We ran r2SCAN meta-GGA on ScTaO4 (I-4m2) and found that its E_form is -3.48 eV/atom. We ran DFT (PBEsol) on Sn4GeSeTe4 (R3m) (+2.4% biaxial strain parallel to (0001), zero out-of-plane strain) and found that its ⟨d_NN⟩ is 3.015 Å, its shortest center-to-vertex distance in the Ge coordination polyhedron is 2.944 Å and its longest Ge–X distance (X = first-shell neighbor) is 3.060 Å. We ran DFT-LDA on TiSiC2 (P3m1) (+2% biaxial strain in the (0001) plane) and found that its m_h* (harmonic average over directions) is 1.400 m₀, its E(ε) − E(0) is 10.65 meV atom⁻¹ and its ⟨σ_∥⟩ (tension positive) is 7.178 GPa. When LiNb2O5 (Cmmm) is calculated with DFT (PBEsol), the bulk modulus B is 191 GPa. We ran AM05 on CaMgAsI (Pmm2) (+1% biaxial strain parallel to (001)) and found that its E(ε) − E(0) is 0.629 meV atom⁻¹ and its ⟨σ_∥⟩ (tension positive) is 0.289 GPa. When YNbO4 (P-4m2) is calculated with r2SCAN meta-GGA (remark: doubtful), the conduction-band effective mass is 0.69 m₀. We ran DFT (PBE) on SrMgSe2 (R-3m) and found that its E_form is -1.60 eV/atom. We ran DFT (PBE) on Sr2SbNbO6 (P4/mmm) and found that its volume is 14.7 A^3/atom. We ran PET-OMAD-S+D3(BJ) (machine-learned potential) on ordered In0.5Ga0.5Te (R3m) and found that its volume is 30.2 A^3/atom. When TaMoO4 (Cmmm) is calculated with DFT (PBEsol), the theoretical band-gap energy is 0.00 eV. When a free-standing 2D crystal of KI (constrained to the TlI lattice) is calculated with HSE06@PBE, the theoretical band-gap energy is 4.95 eV. We ran LAK on Zr3Ti3In2C2 (Pmmm) (remark: doubtful: it includes the strain energy of another functional's geometry) and found that its total-energy difference E − E(ordered P-4m2) is -29.86 meV atom⁻¹. When ordered Sc0.5In0.5N (C2/m) (-1.6% biaxial strain parallel to (001)) is calculated with DFT (PBEsol), the volume is 11.7 A^3/atom. We ran PET-OMAD-S (machine-learned potential) on Cs2CuAsBr6 (P4/mmm) and found that its volume is 29.7 A^3/atom. When TiS2 (P-3m1) is measured, a = 3.408, c = 5.699 Å (hexagonal layered, powder) and the density is 3.22 g/cm³ (hexagonal). We ran PBE+D3(BJ) on TiS2 (P-3m1) and found that its lattice parameter a is 3.357 Å, its cell length c is 5.511 Å, its volumetric mass density is 3.458 g/cm3, its ⟨d_NN⟩ is 2.408 Å, its shortest center-to-vertex distance in the Ti coordination polyhedron is 2.408 Å and its longest Ti–X distance (X = first-shell neighbor) is 2.408 Å. We ran DFT (PBE) on BaFBr (F-43m) (P = 4 GPa) and found that its lowest zone-center optical phonon frequency (negative if imaginary) is 87.95 cm-1.